Computed values

1. IBr3 in P-1: rVV10 min. optical phonon freq. at Γ (imag. as negative) 37.81 1/cm
2. MgAuCsTe₂ in Cmme: r²SCAN mean atomic volume 36.4 Å3/atom
3. TiSi2-type TiGe₂, uniaxially strained by -1% along [001]: PBEsol+DMFT largest local d moment surviving at long times in the paramagnet 0.056 μ_B, highest instantaneous on-site magnetic moment of the d electrons 1.635 μ_B, mass enhancement factor 1.111
4. PtRh₂Mo₃ in P4/mmm, at the lattice parameters of V₃Rh₂Pt: GGA-PBEsol basal-plane resistivity due to electron-phonon scattering at 300 K 8.518 uOhm cm, phonon contribution to the c-axis resistivity at 300 K 12.92 uOhm cm, λep 0.322, electronic MFP λe (T = 300 K) 13.14 nm
5. TaInO₄ in Cmmm, uniaxial ε_[100] = +2%, ε⊥ = 0: GGA-PBEsol elastic strain energy 6.692 meV per atom, uniaxial normal stress (compression negative) 8.958 GPa
6. AlCoMn in P4/nmm: MACE-MPA-0 (machine-learned potential) (remark: without LO-TO splitting) highest-frequency Γ mode without LO–TO splitting 306 1/cm
7. Al₅Pd in I4/mcm: r²SCAN+SOC mean atomic volume 16.8 Å3/atom
8. Al₃CuNiPt in P3m1, uniaxially strained by -2.4% along [11̄00]: GGA-PBEsol (remark: doubtful) elastic strain energy 3.349 meV per atom
9. Ru₂CaGeAs in I4mm, +0.5% biaxial strain parallel to (100): PBEsol+DMFT calculated energy gap 0.00 eV
10. ordered In₀.₁₂₅Ga₀.₈₇₅P in R3m: GGA-PBEsol mean atomic volume 20.7 Å3/atom
11. β-Ca₃N₂: r²SCAN calculated energy gap 1.21 eV [experiment: Ca3N2 (α, anti-bixbyite, Ia-3): band gap = 1.55 eV]
12. zinc-blende GaAs in F4̄3m, +6.75% shear deformation between [001] and [110]: GFN1-xTB (tight binding) min. optical phonon freq. at Γ (imag. as negative) 199.5 1/cm
13. zinc-blende ZnS in F4̄3m, uniaxially strained by -1% along [001]: GGA-PBEsol mean atomic volume 19.1 Å3/atom [experiment: unstrained ZnS (F-43m): volume = 19.09 Å³/atom (diffraction)]
14. Zn₂Cd₂CaTe₅ in R3m: PET-OMat-S (machine-learned potential) min. optical phonon freq. at Γ (imag. as negative) 11.69 1/cm
15. Ni5Au in P4/mmm: HSE (remark: doubtful: the run may have ended in a false, metastable or unconverged electronic or spin state) E_f -0.02 eV per atom
16. La₄AsPI₄ in C2/m: r²SCAN+D3(BJ)-ATM DOS near EF (about ±0.2 eV) 0.361 states/eV per atom
17. Hf2ZrTe3H6 in Cm: r²SCAN min. optical phonon freq. at Γ (imag. as negative) 111.5 1/cm
18. Al₂GaP₃ in P3m1, at a pressure of 4 GPa: LDA mean atomic volume 19.3 Å3/atom
19. BaSr3Sn4O12 in P4/mmm: r²SCAN mean atomic volume 13.6 Å3/atom
20. ordered MgS₀.₂Te₀.₈ in R3m: HSE calculated energy gap 2.72 eV
21. orthorhombic NaBF₄: PET-MAD-S 1.6 (machine-learned potential) mean atomic volume 11.6 Å3/atom [experiment: volume = 12.11 Å³/atom (diffraction)]
22. AgScSrSe₃ in Cmcm: r²SCAN+D3(BJ)-ATM directionally averaged hole effective mass (harmonic mean) 0.426 mₑ
23. HgCdMg₂S₂Se₂ in Pmm2, -1.5% biaxial strain parallel to (010): LDA elastic strain energy 3.005 meV per atom, average in-plane stress (tensile positive) -1.231 GPa
24. MgAg₂SiO₄ in C2/m: r²SCAN E_f -1.88 eV per atom
25. SnHfS4 in R3m: r²SCAN+D3(BJ) crystal density 5.266 g cm⁻³, average nearest-neighbor distance 2.583 Å, lattice parameter a 3.547 Å, unit-cell parameter c 36.94 Å, average Hf-site bond length (6 nearest neighbors) 2.567 Å
26. HfMgN₂ in R3̄m, at a pressure of 5 GPa: WC calculated smallest valence-to-conduction band gap at the same k-point 2.216 eV
27. ZrSrSi₂O₇ in Cmcm: GGA-PBEsol polycrystalline transverse sound velocity 3.070 km s⁻¹, Debye temperature derived from elastic moduli 435.4 K
28. LaRu2Zn3 in P6/mmm: GGA-PBEsol min. optical phonon freq. at Γ (imag. as negative) 94.01 1/cm
29. Cu₂MgSiS₄ in I4̄2m: mBEEF directionally averaged hole effective mass (harmonic mean) 0.867 mₑ
30. H2HgNCl in Pmma, +1% uniaxial strain along [010], other dimensions held: GW (G0W0@HSE06) calculated energy gap 5.10 eV
31. BiNiHf in F4̄3m: HSE min. optical phonon freq. at Γ (imag. as negative) 138.3 1/cm
32. NiRhP in P4/nmm: r²SCAN lattice parameter a 3.490 Å, unit-cell parameter c 5.834 Å, crystal density 8.998 g cm⁻³, average nearest-neighbor distance 2.251 Å